DFT results

We ran PET-OMAD-S (machine-learned potential) on Zr3N4 in R-3m and found that its lowest optical phonon frequency at Γ (imaginary shown as negative) is 88.14 cm^-1.
We ran HSEsol on CaInVF6 in P312 (-0.75% uniaxial strain along [0001]) and found that its net magnetic moment μ is 0.22 μ_B/atom.
We ran PBEsol on RbK4CuSb2 in R-3m and found that its average volume per atom is 35.5 Å^3/atom.
When unstrained Ca3WO6 (P21/c) is measured, the volume is 12.91 Å³/atom (diffraction). We ran PBEsol on Ca3WO6 (tricalcium tungstate) in C2/m (under uniaxial strain of -1.5% in the [100] direction) and found that its average volume per atom is 12.8 Å^3/atom.
In experiments on NiTi (P21/m), the volume is 13.69 Å³/atom (diffraction). We ran r²SCAN on B19′ NiTi and found that its average volume per atom is 13.5 Å^3/atom.
When TaCuAl4 in P4/mmm is calculated with HSE06, the electronic density of states near the Fermi level (within about 0.2 eV) is 0.401 states/eV per atom.
When In2GaAl2Sb5 in R3m (at 2 gigapascals) is calculated with AM05, the average volume per atom is 30.3 Å^3/atom.
When Sn3GeSi6 in R3m (sheared by +2.25% between the [0001] and [11-20] axes) is calculated with r²SCAN, the energy relative to the unstrained structure is 1.683 meV atom⁻¹ and the shear stress σ_s is 0.978 GPa.
When Ag3Sn in Pm-3m is calculated with PET-OMAD-S (machine-learned potential), the Poisson's ratio (Hill) is 0.402, the longitudinal sound speed in the polycrystalline material is 3.720 km/s, the speed of sound (shear waves, polycrystal) is 1.508 km/s and the Debye temperature (elastic) is 193.4 K.
We ran PBEsol on LaCuSb in P63/mmc and found that its K_0 is 82 GPa.
We ran rev-vdW-DF2 on MgAg2SnTe4 in I-4 and found that its average volume per atom is 33.6 Å^3/atom.
When CuCdScS3 in Cm is calculated with r²SCAN, the formation enthalpy is -1.17 eV per atom.
In experiments on SrHfO3 (Pnma), the formation enthalpy is -1784 kJ/mol (298 K, Kubaschewski's thermochemical tables). When tetragonal strontium hafnate in I4/mcm is calculated with mBEEF, the formation enthalpy is -3.68 eV per atom.
When CaLaCu in Cmcm is calculated with PBEsol, the formation enthalpy is -0.07 eV per atom.
When Mg2ZnO3 in P4/nmm (under uniaxial strain of -1.5% in the [100] direction) is calculated with rigid-ion Morse (force field), the energy relative to the unstrained structure is 1.810 meV atom⁻¹ and the tension-positive uniaxial stress is -4.168 GPa.
We ran PBEsol on HfMo2VC4 in I4/mmm and found that its formation enthalpy is -0.31 eV per atom.